Calculated properties

formula	symmetry	case	method	remark	result	measured
La4CoBiSb	#38	uniaxial strain ε = +1.5% along [100]	PBEsol+DMFT	-	largest lasting magnetic moment of any d shell in the paramagnetic regime 0.085 μB; maximum instantaneous local moment of a d shell 1.388 μB; quasiparticle mass renormalization 1.035	-
SiH4	#217	under biaxial strain of -1.6% in the (111) plane	optPBE-vdW	doubtful	directional harmonic mean hole mass ⟨1/mh*⟩⁻¹ 1.458 m_e	-
MnFe3B4	#12	-	HSE	-	calculated energy band gap 0.00 eV	-
Hf6CoSe2	P-62m	-	DFT-LDA	-	density of states within about 0.2 eV of the Fermi energy 0.500 states/eV per atom	-
Mg2ZrMnN4	#10	-	SevenNet-0 (machine-learned potential)	-	compression modulus 181 GPa	-
HfPdAs	#189	-	r²SCAN	-	lattice parameter a 6.694 angstrom; lattice parameter c 3.928 angstrom; density ρ 11.76 g cm⁻³; avg. NN distance rNN 2.574 angstrom	-
TiS	#109	-	r²SCAN	-	average volume per atom 14.8 Å³ per atom	TiS (R-3m): volume = 14.86 Å³/atom (diffraction)
Ca3Lu3As2PS3	Cm	-	r²SCAN	-	directional harmonic mean hole mass ⟨1/mh*⟩⁻¹ 0.370 m_e	-
NbWSe5	#11	under biaxial strain of +2.4% in the (100) plane	r2SCAN+rVV10	-	density of states within about 0.4 eV of the Fermi energy 0.188 states/eV per atom; total energy per atom referenced to zero strain 10.75 meV per atom; ⟨σ∥⟩ (tension positive) 3.230 GPa	-
Ba2SrP2O8	R-3m	-	HSE	-	calculated energy band gap 7.20 eV	-
CsTcI6	#166	-	GGA-PBEsol	-	formation energy -0.56 eV/atom	-
Mg2CuAlSe4	I-4	at 6 GPa	GGA-PBEsol	-	directional harmonic mean hole mass ⟨1/mh*⟩⁻¹ 0.555 m_e	-